Simulation summary

compound & space group & system & measured & method & remark & result \\
\hline
Nb₂PtAl₃(101̄0) surface & #194 & 4.5 Å thick & - & GGA-PBEsol & - & D(E) averaged from about 0.2 eV below to about 0.2 eV above EF 0.973 states/eV per atom \\
β-Sr₂SiO₄ & - & Hf replacing Sr (Hf_{Sr}) (8-fold site), on 1 of 8 sublattice sites & - & BLYP & doubtful: it includes the strain energy of another functional's geometry & substitution energy 4.70 eV \\
BaZn₂Al₅(1 0 0) surface & #71 & 8.5 Å thick & - & GAM & doubtful: it includes the strain energy of another functional's geometry & surface energy γ 0.87 J/m^2 \\
Pt₃Ag & #187 & neutral Pt vacancy defect (Vac_{Pt}) (next to 3 Ag and 9 Pt), supercell of 36 atoms, under platinum-rich conditions & - & N12 & doubtful: it includes the strain energy of another functional's geometry & E_f 1.75 eV \\
CaAs₂ & #62 & Te replacing As (Te_{As}) (7-fold site), on 1 of 16 sublattice sites & - & GGA-PBEsol & - & substitution energy 0.32 eV \\
Co₂Pd₆Ni(1 0 0) surface & #69 & 3.8 Å thick & - & GGA-PBEsol & - & surface energy γ 2.06 J/m^2 \\
MgCd₃Zn₂O₆ & #6 & In replacing Mg (In_{Mg}), on 1 of 4 sublattice sites & - & r²SCAN & - & theoretical maximum gap around the Fermi energy 0.482 eV; theoretical E_LUMO − E_HOMO 0.000 eV \\
RuAg₂SOF₄ & #8 & - & - & r2SCAN+rVV10 & - & volume per atom 14.2 A^3/atom \\
MnRh₂Pd₆ & #12 & - & - & r²SCAN & not the ground state & volume per atom 14.6 A^3/atom \\
In₂Sb₂SeTe₅ & #8 & neutral Te vacancy defect (Vac_{Te}) (site 3 of 5), relative to the pure elements, supercell of 30 atoms & - & r2SCAN+D3(BJ) & - & E_f 1.46 eV \\
Mn₃BeSe₄ & #215 & - & - & HSE & not the ground state & volume per atom 23.7 A^3/atom \\
RhNi₃(1 1 1) surface & #221 & 4.1 Å thick & - & vdW-DF-cx & doubtful: it includes the strain energy of another functional's geometry & surface energy γ 2.59 J/m^2 \\
Mo4P3As5 & Cm & - & - & v2-sregTM & - & D(E) averaged from about 0.4 eV below to about 0.4 eV above EF 0.343 states/eV per atom \\
In₂Se & - & (001) surface slab, ca. 9 Å thick, outermost indium exchanged for silver & - & HSE12s & - & theoretical Eg 0.00 eV \\
VMo₂S₄ & #2 & W replacing Mo (W_{Mo}), on 1 of 8 sublattice sites & - & r²SCAN & doubtful: the cells may differ in a second way, such as a distortion that only some of them made, so their differences needn't come from the stated change & D(E) averaged from about 0.4 eV below to about 0.4 eV above EF 0.296 states/eV per atom; maximum local spin moment 2.074 μB \\
ordered InP₀.₄As₀.₆ & #8 & neutral P-on-In antisite defect (P_{In}) (site 2 of 5), relative to the pure elements, supercell of 30 atoms & - & r²SCAN & doubtful & E_f 2.52 eV \\
Ta₂MoPt & #123 & - & - & GGA-PBEsol & - & theoretical Eg 0.00 eV \\
FeCo₄Pt & - & (101̄0) surface slab, ca. 10 Å thick, outermost cobalt exchanged for nickel & - & r²SCAN & - & D(E) averaged from about 0.2 eV below to about 0.2 eV above EF 0.870 states/eV per atom; spin polarisation in the vicinity of the Fermi level -68.09 %; maximum local spin moment 3.224 μB \\
FeSi2 & P4/mmm & Re substituting for Si, 1 in 16 & - & revTPSS & - & D(E) averaged from about 0.4 eV below to about 0.4 eV above EF 0.453 states/eV per atom \\
TaV₂Co₅ & #139 & - & - & MACE-MPA-0 (machine-learned potential) & - & arithmetic mean of the Voigt and Reuss shear moduli 71.31 GPa; Young's modulus (Voigt–Reuss–Hill average) 190.1 GPa; stiffness matrix element C11 235.6 GPa; stiffness matrix element C12 158.9 GPa; stiffness matrix element C13 165.0 GPa; stiffness matrix element C33 264.6 GPa \\
Mo₅Al₃ & #140 & - & - & EAM (force field) & - & lowest ω_opt(Γ) (< 0 if imaginary) 106.0 cm⁻¹ \\
MnFeSe₂F₂ & #6 & - & - & rev-vdW-DF2 & - & magnetization M 1.10 Bohr magnetons per atom \\
La2FeAlO6 & C2/m & Si substituting for Al, 1 in 4 & - & r²SCAN & not the ground state & substitution energy 1.16 eV \\
simple cubic Po(3 1 1) surface & - & 5.0 Å thick & - & GGA-PBEsol & - & work function Φ 4.70 eV \\
NbMo3Se7Te & P1 & - & - & mBEEF & - & D(E) averaged from about 0.4 eV below to about 0.4 eV above EF 0.373 states/eV per atom \\
Sc₂IrAl & #225 & - & - & r²SCAN & - & a-axis length 6.569 angstrom \\
Ti₄Fe₃Ni & #47 & - & - & r²SCAN & - & a-axis length 2.949 angstrom; unit-cell parameter b 4.178 angstrom; lattice parameter c 8.332 angstrom \\
In₂Al₂AsSb₃(112̄0) surface & #156 & 8.8 Å thick & - & HSE & - & theoretical minimum direct energy gap 1.772 eV \\
CeIrGe3 & I4mm & (100) surface, 8.7 Å film & - & r²SCAN & - & magnetization M 0.13 Bohr magnetons per atom \\
Cu₂Cr₃SbSe₈ & #166 & - & - & HSEsol & - & maximum local spin moment 3.119 μB \\
PbSeO₄(0 0 1) surface & #14 & 3.5 Å thick & bulk PbSeO4 (P21/c): band gap = 4.3 eV (powder, diffuse reflectance) & r²SCAN & - & theoretical minimum direct energy gap 4.597 eV \\
C15 Laves phase BaPt₂ & - & Cu replacing Pt (Cu_{Pt}), on 1 of 16 sublattice sites & - & PET-OMat-S (machine-learned potential) & - & substitution energy 0.96 eV \\